First-principles data

| crystal | space group | system | functional | remark | result | observed |
|---|---|---|---|---|---|---|
| Rb1 Rh1 Te3 | P63/mmc | - | r²SCAN+rVV10 | - | D_calc 6.11 g/cc; E_compound − E_competing phases 215 meV atom⁻¹; atomization energy per atom 3.32 eV per atom; DOS(EF) 0.62 per eV per atom | - |
| Au3 I13 Li4 | P23 | - | DFT (PBE) | - | D_calc 2.69 g/cc; E_compound − E_competing phases 50 meV atom⁻¹; atomization energy per atom 2.12 eV per atom | - |
| As1 Pd1 Rh1 | P4/nmm | - | r²SCAN+rVV10 | - | ΔEf -0.49 eV per atom | - |
| Al1 Co2 Ge1 Si1 | P3m1 | - | DFT (r2SCAN) | - | theoretical band-gap energy 0.00 eV | - |
| ordered Ga2Se0.5S2.5 | Pmm2 | gap: HSE06, wavelength: 589, thickness: 500 | r²SCAN+rVV10 with independent particles and HSE06's gap, where absorption reaches 1 per μm | 0.78 eV above the gap | optical absorption edge taken at α = 1 μm⁻¹ 2.61 eV | - |
| Co2 Sc1 | P63/mmc | - | DFT (r2SCAN) | - | D_calc 6.55 g/cc; E_compound − E_competing phases -45 meV atom⁻¹; atomization energy per atom 4.76 eV per atom; DOS(EF) 0.83 per eV per atom | - |
| Cu2 Ge1 I2 Te1 | P3m1 | - | r²SCAN+rVV10 | - | net magnetic moment μ 0.00 μB/atom | - |
| Ba1 Mg2 P2 | Pnma | - | DFT (r2SCAN) | - | electronic contribution to the dielectric constant from r2SCAN 7.54 | - |
| Eu1 N1 Pt1 | P42/mmc | - | DFT (r2SCAN) | - | mean atomic volume 17.8 A^3/atom | - |
| F6 Li2 Rb1 Sc1 | R-3c | - | DFT (r2SCAN) | - | ΔEf -3.57 eV per atom | - |
| Ir2 Si1 | Pnma | compare: mixture | DFT-LDA | - | LDA equilibrium volume 13.14 A^3/atom; E_f (LDA) -0.505 eV per atom | - |
| Co1 Li2 O8 W2 | P-1 | - | DFT (PBE) | - | ΔEf -1.99 eV per atom | - |
| Lu2 Mg1 S4 | Pnma | - | DD-r²SCANH with spin-orbit coupling | - | theoretical band-gap energy 4.13 eV | - |
| Bi1 F1 O1 | P63mc | - | DFT (r2SCAN) | - | theoretical band-gap energy 3.30 eV | Bi1 F1 O1 (P4/nmm): band gap = 3.64 eV |
| TiRh | P4/mmm | - | DFT (PBE) | - | mean atomic volume 15.0 A^3/atom | volume = 14.60 Å³/atom (diffraction) |
| Fe2 Si3 | P-4c2 | - | DFT (r2SCAN) | - | D_calc 5.56 g/cc; E_compound − E_competing phases 106 meV atom⁻¹; atomization energy per atom 4.84 eV per atom | - |
| Ac1 Br1 O1 | P4/nmm | - | hybrid DFT (HSE06) | - | theoretical band-gap energy 5.37 eV | - |
| Bi1 Ge1 K1 S4 | P21/c | - | DD-RSH-CAM with spin-orbit coupling | - | theoretical minimum direct energy gap less the fundamental gap with the dielectric-dependent range-separated hybrid DD-RSH-CAM 0.18 eV | - |
| Na2 Sn5 Zn1 | I-42d | - | DFT (PBE) | - | D_calc 4.97 g/cc; E_compound − E_competing phases -19 meV atom⁻¹; atomization energy per atom 2.53 eV per atom | - |
| Ga2 Ge4 Mn6 Ti1 | P6/mmm | - | DFT (PBE) | - | ΔEf -0.20 eV per atom | - |
| HfRu2Si2 | I4/mmm | - | DFT (r2SCAN) | - | mean atomic volume 15.3 A^3/atom | - |
| trigonal Li2ZrF6 | - | - | hybrid DFT (HSE06) | - | theoretical Eg (direct) 9.23 eV; D_calc 3.62 g/cc | - |
| Ca3 Ge1 Tl1 | Cmcm | - | DFT (r2SCAN) | - | ΔEf -0.52 eV per atom | - |
| Al1 C1 O1 Sc1 | R-3m | - | DFT (r2SCAN) | - | D_calc 3.52 g/cc; E_compound − E_competing phases 168 meV atom⁻¹; atomization energy per atom 6.28 eV per atom | - |